Compound & Space group & Case & Theory & Result & measured \\
\hline
BeHgZnSe3 & Imm2, No. 44 & - & HSE12s & theoretical smallest direct gap 1.754 eV & - \\
Al3GaP2As2 & Pmm2, No. 25 & - & r2SCANh & theoretical smallest direct gap 2.246 eV & - \\
Mg5CdS2Se4 & P1, No. 1 & - & HSE06 & theoretical smallest direct gap 3.412 eV & - \\
ordered CdS0.75Se0.25 & Pmm2, No. 25 & - & HSE06 & theoretical smallest direct gap 1.851 eV & - \\
In2PdClBr3 & Amm2, No. 38 & - & HSE06 & theoretical smallest direct gap 1.654 eV & - \\
BaMgS2O8 & R-3, No. 148 & - & PBE0+SOC & theoretical smallest direct gap 8.961 eV & - \\
GaAl2As3 & I-4m2, No. 119 & at a pressure of 3 GPa & HSE06 & theoretical smallest direct gap 2.227 eV & - \\
BeGaAlTe4 & I-4 & +1.6% biaxial strain in the (001) plane, other dimensions held & evGW0@r2SCAN & theoretical smallest direct gap 2.727 eV & - \\
triclinic CaGe2O5 & - & -1% equibiaxial strain in (100) & HISS & theoretical smallest direct gap 6.170 eV; strain energy 2.290 meV per atom; mean in-plane stress σ_∥ (positive = tensile) -3.293 GPa & - \\
Sc2CF2 & R-3m & +1.5% biaxial strain in the (0001) plane & HSE06+D3 & theoretical smallest direct gap 2.508 eV; strain energy 5.373 meV per atom; mean in-plane stress σ_∥ (positive = tensile) 4.539 GPa & - \\
Cs3TaO2S2 & Imm2 & - & WC & theoretical smallest direct gap 3.068 eV & - \\
MgLi2SnTe4 & I-4, No. 82 & at a pressure of 1 GPa & DD-r2SCANH & theoretical smallest direct gap 2.670 eV & - \\
HfS2 & P6_3mc, No. 186 & - & HSE06+D3(BJ) & theoretical smallest direct gap 2.710 eV & - \\
Au2HgSiS4 & I-42m, No. 121 & - & HISS+SOC & theoretical smallest direct gap 1.130 eV; reciprocal of the direction-averaged inverse hole effective mass 0.381 m_0 & - \\
Cu4Hg2SiGeS8 & Pm, No. 6 & +1% axial strain along [100] at fixed cross-section & MS-B86bl & theoretical smallest direct gap 0.446 eV & - \\
MoWO6 & P4/n & - & DD-r2SCANH & theoretical smallest direct gap 1.989 eV & - \\
CaSnTi2O6 & Amm2, No. 38 & - & r²SCAN & theoretical smallest direct gap 1.950 eV & - \\
ZrTiSi2O8 & Immm, No. 71 & - & LDA & theoretical smallest direct gap 1.290 eV & - \\
MgSnBr6 & R-3 & +3% biaxial strain in the (0001) plane & r²SCAN & theoretical smallest direct gap 1.570 eV & - \\
KTlS & P3m1 & - & HSE06 & theoretical smallest direct gap 2.277 eV; reciprocal of the direction-averaged inverse hole effective mass 1.131 m_0; Voigt–Reuss–Hill shear modulus 7.30 GPa; VRH Young's modulus 18.76 GPa; C11 26.21 GPa; C12 8.99 GPa & - \\
Mg2SnGeN4 & Pmn21 & - & HSE12s & theoretical smallest direct gap 2.928 eV & - \\
weberite-type La3TaO7 & Cmcm & -0.5% uniaxial strain along [100] & GW (G₀W₀@r2SCAN) & theoretical smallest direct gap 5.409 eV & unstrained La3TaO7 (orthorhombic weberite, Cmcm): band gap = 4.6 eV \\
KAuICl & R3m & - & HSE06 & theoretical smallest direct gap 4.527 eV & - \\
SrGeF6 & Fm-3m, No. 225 & - & LAK & theoretical smallest direct gap 7.027 eV & - \\
PbHgS2 & P3m1 & - & HSE06 & theoretical smallest direct gap 1.285 eV & - \\
ZrSnS2Se2 & P-3m1, No. 164 & - & HSE06 & theoretical smallest direct gap 1.624 eV; reciprocal of the direction-averaged inverse hole effective mass 0.281 m_0 & - \\
ZrO2 & P42/nmc & - & rMS-RPBEl & theoretical smallest direct gap 4.463 eV & ZrO2 (tetragonal, P42/nmc): smallest direct gap = 5.87 eV (film, nanostructure, 5 nm layers in Al2O3 nanolaminate, Al2O3 absorption subtracted, optical transmission and reflection) \\
CSe2 & Cmce, No. 64 & at a pressure of 6 GPa & r²SCAN & theoretical smallest direct gap 1.385 eV & - \\
gamma-Sr2GeSe4 & - & - & r²SCAN & theoretical smallest direct gap 2.183 eV & band gap = 2.0 eV (optical) \\
ordered CdSe0.25Te0.75 & Pmm2, No. 25 & - & HSE06 & theoretical smallest direct gap 1.349 eV & - \\
Ga2Te5 & I4/m & +2.25% uniaxial strain along [100] & r²SCAN & theoretical smallest direct gap 1.415 eV & Ga2Te5 (I4/m): smallest direct gap = 1.36 eV (film, optical absorption corrected for scattering) \\
Y6C3Se2S & C2/m, No. 12 & (001) biaxial strain, ε_∥ = +1.5%, ε_⊥ = 0 & mBEEF & theoretical smallest direct gap 0.733 eV & - \\